First-principles data

CrAlO3 (R-3, No. 148) by PBEsol, at 300 K with vibrations -> PBEsol volume at 300 K including vibrational effects 9.10 Å3/atom
ScNaO2 (Fd-3m, No. 227) by PBEsol, at 300 K with vibrations -> PBEsol volume at 300 K including vibrational effects 11.59 Å3/atom [measured: ScNaO2 (R-3m): volume 11.77 Å³/atom (diffraction)]
U3Na2F12 (P3, No. 143) by PBEsol, at 300 K with vibrations -> PBEsol volume at 300 K including vibrational effects 14.32 Å3/atom
Na2H5B (Pmc2_1, No. 26) by PBEsol, at 300 K with vibrations -> PBEsol volume at 300 K including vibrational effects 12.39 Å3/atom
Al4Ni4La8I3 (P-6m2, No. 187) by PBEsol, at 300 K with vibrations -> PBEsol volume at 300 K including vibrational effects 29.47 Å3/atom
YLuH3 (Fd-3m, No. 227) by PBEsol, at 300 K with vibrations -> PBEsol volume at 300 K including vibrational effects 13.17 Å3/atom
MnMoP (P-62m, No. 189) by PBEsol, at 300 K with vibrations -> PBEsol volume at 300 K including vibrational effects 12.13 Å3/atom
zinc blende magnesium selenide by PBEsol, at 300 K with vibrations -> PBEsol volume at 300 K including vibrational effects 26.34 Å3/atom
In4Pd4Li3 (Pm, No. 6) by PBEsol, at 300 K with vibrations -> PBEsol volume at 300 K including vibrational effects 17.48 Å3/atom
Ru4MgRbSiAs3 (I4/mmm, No. 139) by PBEsol, at 300 K with vibrations -> PBEsol volume at 300 K including vibrational effects 19.40 Å3/atom
NaTlSe2 (I4/mcm) by PBEsol, at 300 K with vibrations -> PBEsol volume at 300 K including vibrational effects 26.11 Å3/atom
CaMgU2O8 (C2/m) by PBEsol, at 300 K with vibrations -> PBEsol volume at 300 K including vibrational effects 13.58 Å3/atom
GaNaCs2F6 (Fm-3m, No. 225) by PBEsol, at 300 K with vibrations -> PBEsol volume at 300 K including vibrational effects 16.79 Å3/atom
ordered LiBr0.75Cl0.25 (I-42m, No. 121) by PBEsol, at 300 K with vibrations -> PBEsol volume at 300 K including vibrational effects 23.95 Å3/atom
Ir8HfSc (Amm2, No. 38) by PBEsol, at 300 K with vibrations -> PBEsol volume at 300 K including vibrational effects 14.90 Å3/atom
Al7Ni3 (Im-3m, No. 229) by PBEsol, at 300 K with vibrations -> PBEsol volume at 300 K including vibrational effects 14.54 Å3/atom
tetragonal lanthanum oxide fluoride (P4/nmm, No. 129) by PBEsol, at 300 K with vibrations -> PBEsol volume at 300 K including vibrational effects 15.96 Å3/atom [measured: volume 16.32 Å³/atom (diffraction)]
BePt3Sc3Si2 (P-62m, No. 189) by PBEsol, at 300 K with vibrations -> PBEsol volume at 300 K including vibrational effects 15.48 Å3/atom
ZrY2O5 (P2_1/m, No. 11) by PBEsol, at 300 K with vibrations -> PBEsol volume at 300 K including vibrational effects 13.71 Å3/atom
hexagonal lanthanum orthophosphate by PBEsol, at 300 K with vibrations -> PBEsol volume at 300 K including vibrational effects 16.17 Å3/atom [measured: LaPO4 (P21/c): volume 12.66 Å³/atom (diffraction)]
UCsSbO6 (Imma, No. 74) by PBEsol, at 300 K with vibrations -> PBEsol volume at 300 K including vibrational effects 17.48 Å3/atom
AlPt2Sc (P6_3/mmc, No. 194) by PBEsol, at 300 K with vibrations -> PBEsol volume at 300 K including vibrational effects 16.87 Å3/atom
RhKCs2F6 (Fm-3m, No. 225) by PBEsol, at 300 K with vibrations -> PBEsol volume at 300 K including vibrational effects 18.87 Å3/atom
SnHgTl2Te4 (I-42m, No. 121) by PBEsol, at 300 K with vibrations -> PBEsol volume at 300 K including vibrational effects 31.91 Å3/atom [measured: volume 31.54 Å³/atom (175 K, diffraction)]